First-principles data

Crystal & Symmetry & Case & Method & Result & observed \\
\hline
hexagonal CGaNbTi & P$\bar{6}$m2, no. 187 & - & r2SCAN & formation enthalpy -0.79 eV per atom & - \\
Sr2ZnCuO4 & Amm2 & - & PBEsol+SOC & electronic DOS in a window of about ±0.4 eV centered on the Fermi energy 0.454 states/eV per atom; largest single-site spin moment (m$_{max}$) 0.476 μ_B; maximum on-site orbital magnetic moment (absolute value) 0.054 μ_B & - \\
rhombohedral PSi & R3m, no. 160 & P = 2 GPa & HSE12s & calculated energy band gap 0.35 eV & PSi (Cmc21) at ambient pressure: band gap = 1.71 eV \\
rhombohedral Al$_4$InN$_5$ & R$\bar{3}$m, no. 166 & biaxially strained by -0.8% in the (0001) plane & HSE06 & calculated smallest direct gap 4.648 eV & Al0.8In0.2N (alloy, P63mc): band gap = 4.44 eV (film, in the basal plane, 300 K, spectroscopic ellipsometry) \\